First-principles data

HSE06@PBE run on monoclinic ZrO2 [P21/c], (001) surface, 5.2 Å film finished: calculated band gap = 5.9 eV; vs experiment: bulk ZrO2 (P21/c): band gap 5.5 eV
DFT-r2SCAN run on TaSiC2 [R3m, rhombohedral] finished: density of states within about 0.4 eV of the Fermi level = 0.316 states/eV per atom
DFT-PBEsol run on SnTiCo2O6 [R3, rhombohedral] finished: volume = 11 Å³/atom
DFT (LDA) run on Hg3S2Te [P3m1, trigonal], (11-20) face, 8.5 Å film finished: calculated smallest direct gap = 0.590 eV
DFT-PBEsol run on SrCaMg2O8 [P-1] finished: volume = 11 Å³/atom
PBE+D3(BJ) run on As4P3Br3 [Cm, monoclinic] finished: volume = 25 Å³/atom
DFT-PBEsol run on VTiO4 [I-4m2, tetragonal] (remark: doubtful: it includes the strain energy of another functional's geometry) finished: formation energy = -2.8 eV/atom
DFT-PBEsol run on C16 FeZr2 finished: density of states within about 0.4 eV of the Fermi level = 1.085 states/eV per atom
r2SCAN+rVV10 run on NiMg [Pm-3m], (110) surface, 10.6 Å film finished: work function = 4.2 eV
DFT-PBE run on RuNiCu2Al4 [Cmmm] finished: calculated band gap = 0.0 eV
DFT-PBEsol run on SnCdSeTe [R3m, rhombohedral], (11-20) face, 6.4 Å film finished: calculated band gap = 1.3 eV
DFT-PBE run on TiMg7 [P-6m2, hexagonal], lithium-on-magnesium substitution (LiMg) (site 1 of 3), 1 in 21 (remark: doubtful) finished: net spin moment of the cell = 5.094 μB
PW91 run on InAlSc4Y2N8 [P-1, triclinic] (remark: doubtful: it includes the strain energy of another functional's geometry) finished: energy of mixing from YSc2InN4 and YSc2AlN4 in the C2/m structure = 9.007 meV/atom
DFT-PBE run on TaTi2ScO8 [I-4, tetragonal] finished: formation energy = -3.0 eV/atom
DFT-PBEsol run on K3NaCr2O8 [P-3m1], Rb substituting for K (14-fold site), 1 in 6 (remark: doubtful: it includes the strain energy of another functional's geometry) finished: substitution energy = 0.0 eV
DFT-r2SCAN run on chalcopyrite InAgSe2 [I-42d, tetragonal], (1 1 0) face, 6.4 Å film finished: surface energy = 0.3 J/m2
vdW-DF-C09 run on PbCdSSe [R3m, rhombohedral], (11-20) face, 4.1 Å film finished: calculated band gap = 1.9 eV
DFT-r2SCAN run on AlTaCSi [R3m], (11-20) surface, 6.1 Å film finished: mean distance to the nearest neighbour = 2.113 Å, distance between the film's outermost nuclei = 5.071 Å, shortest distance between two atoms = 1.966 Å
DFT-r2SCAN run on Nb3Ta3C2N4 [Cm, monoclinic] finished: formation energy = -1.1 eV/atom
CHGNet 0.3.0+D3(BJ) (machine-learned potential) run on Mg2H2O3 [P-3m1, trigonal] finished: volume = 8 Å³/atom
B3PW91 run on ZnTe [F-43m, cubic] finished: calculated band gap = 2.3 eV; vs experiment: band gap 2.25 eV (cubic, 300 K)
DFT-PBE run on diamond cubic Si [Fd-3m], (001) surface, 20.4 Å film, hydrogen-capped finished: calculated smallest direct gap = 0.884 eV; vs experiment: bulk Si (Fd-3m): smallest direct gap 3.4 eV (300 K)
PBE+D3(BJ) run on AlGa4P4As [Imm2, orthorhombic], (1 0 0) face, 3.9 Å film (remark: doubtful: it includes the strain energy of another functional's geometry) finished: surface energy = 0.8 J/m2
DFT-PBEsol run on zinc-blende GaP [F-43m, cubic], (1 1 0) face, 9.6 Å film finished: surface energy = 0.9 J/m2; vs experiment: surface energy 1.9 J/m² (zinc-blende, (110) face)
SevenNet-l3i5 (machine-learned potential) run on HfZrN2 [P4/nmm], O substituting for N (next to 5 Hf and 1 Zr), 1 in 16 finished: substitution energy = -1.2 eV
DFT-PBEsol run on brookite TiO2, (0 1 0) face, 13.8 Å film finished: surface energy = 1.0 J/m2; vs experiment: TiO2 (brookite, Pbca): mean surface energy 1 J/m² (calorimetry)
DFT-PBEsol run on Ti2EuBaO6 [P4/mmm, tetragonal] finished: lattice constant a = 5.568 Å, lattice constant c = 3.918 Å
WC run on Re2GaCsO6 [P4/mmm, tetragonal] (remark: doubtful) finished: density of states within about 0.4 eV of the Fermi level = 0.505 states/eV per atom, spin polarisation near the Fermi level = -5.88 %, largest spin moment on one atom = 0.103 μB
DFT (LDA) run on Ga4LiNa3S8 [P-4, tetragonal] finished: hole mass (harmonic mean over directions) = 0.603 m_e
DFT-HSE06 run on Ti2ZrPb3O9 [Pmm2, orthorhombic] finished: calculated widest gap near the Fermi level = 3.520 eV, calculated gap between filled and empty levels = 3.520 eV
optB88-vdW run on 2H-SnS2, isolated sheet, 1 layer finished: calculated smallest direct gap = 1.758 eV; vs experiment: bulk SnS2 (CdI2 type, P-3m1): smallest direct gap 2.88 eV (single crystal, forbidden direct transitions, optical absorption)
DFT-PBEsol run on Ti4C3N [R-3m, rhombohedral], neutral antisite nitrogen on the carbon sublattice (NC) (site 1 of 2), 32-atom cell finished: density of states within about 0.4 eV of the Fermi level = 0.254 states/eV per atom